Within PBE+D3, the (10-11) surface of alpha-Ga2O3 [R-3c] (6.3 Å film) is found to have an ionization potential of 7.59 eV.
Within GGA-PBEsol, the (110) face of monoclinic V2MgO6 [C2/m, monoclinic] (thickness t = 13.0 Å) is found to have an ionization potential of 7.47 eV.
The (010) surface of Al4PAs3 [Cm] (6.0 Å film) was studied in GGA-PBEsol, where its ionization potential equals 5.53 eV.
Within PBE+D4, a (110)-oriented film of InAs (roughly 9 Å in thickness, outermost As sites occupied by Sb) is found to have an ionization potential of 4.43 eV.
The (100) face of tetragonal ZnO [P4_2/mnm, tetragonal] (thickness t = 11.0 Å) was studied in GGA-PBEsol, where its ionization potential equals 5.72 eV. In experiments on ZnO (P63mc), the ionisation energy is 7.82 eV (photothreshold).
Within GGA-PBE, the (11-20) face of trigonal ZnCdS2 [P3m1, trigonal] (thickness t = 4.0 Å) is found to have an ionization potential of 6.26 eV.
A freestanding sheet of monoclinic PtSnSe4 [C2/m, monoclinic] (2L) was studied in GGA-PBEsol, where its ionization potential equals 5.35 eV.
The (0001) surface of K3P [P63/mmc] (10.1 Å film) was studied in HSE, where its ionization potential equals 2.38 eV.
The (10-10) face of wurtzite GaP (thickness t = 6.6 Å) was studied in GGA-PBE, where its ionization potential equals 5.31 eV. When GaP (F-43m) is measured, the ionisation energy is 5.86 eV.
A (001)-oriented film of SnO2 (roughly 8 Å in thickness, outermost O sites occupied by S) was studied in HSE06+D3(BJ), where its ionization potential equals 7.24 eV.
Within r²SCAN, a freestanding sheet of orthorhombic Ge2SSe [Pmc2_1, orthorhombic] (layer count 1) is found to have an ionization potential of 4.92 eV. Experimentally, Ge2SSe (alloy, Pnma) has an ionisation energy of 5.6 eV (XPS).
Within GGA-PBEsol, the (010) face of monoclinic SnGeSi [Cm, monoclinic] (8.3 Å layer with hydrogen surface passivation) is found to have an ionization potential of 4.60 eV.
Within PBE+D3(BJ), the (110) face of cubic GaSb (thickness t = 4.3 Å) is found to have an ionization potential of 4.80 eV. In experiments on the (110) surface of GaSb (F-43m), the ionisation energy is 4.76 eV (single crystal, (110) face, photoelectric threshold).
Within PBE0@PBE, the (100) face of orthorhombic Zn3S2Se [Imm2, orthorhombic] (thickness t = 3.9 Å) is found to have an ionization potential of 7.17 eV.
A (10-10) film of MgO (about 14 Å thick, with Cd for the outermost Mg) was studied in GGA-PBEsol, where its ionization potential equals 5.50 eV.
Within HSEsol, the (11-20) face of trigonal B3As2Sb [P3m1, trigonal] (thickness t = 7.0 Å) is found to have an ionization potential of 5.51 eV.
Within r2SCAN+rVV10, the (001) surface of TiGe2O6 [C2] (5.9 Å film) is found to have an ionization potential of 8.14 eV.
Within HSE06@PBE, the (110) face of tetragonal ZrHfO4 [I4_1/a, tetragonal] (thickness t = 7.2 Å) is found to have an ionization potential of 7.16 eV.
Within rev-vdW-DF2, a sheet of CdI2-type GeI2 [P-3m1] (3 layers) is found to have an ionization potential of 5.94 eV.
Within LDA, a freestanding sheet of trigonal ZrSSe [P3m1, trigonal] (3L) (remark: doubtful) is found to have an ionization potential of 5.87 eV.
Within GGA-PBEsol, the (11-20) face of trigonal In3As2Sb [P3m1, trigonal] (thickness t = 6.6 Å) is found to have an ionization potential of 4.82 eV.
The (010) face of α-PbF2 (thickness t = 3.9 Å) was studied in LDA, where its ionization potential equals 7.12 eV.
Within rev-vdW-DF2, a freestanding sheet of rhombohedral GeS [R3m, rhombohedral] (layer count 1) (remark: doubtful) is found to have an ionization potential of 6.73 eV. Experiment gives GeS (orthorhombic (GeS-type, Pnma)) an ionisation energy of 5.7 eV (photoemission).
The (001) face of monoclinic GaInO3 [C2/m, monoclinic] (thickness t = 11.8 Å) was studied in PBEsol+D3, where its ionization potential equals 6.44 eV.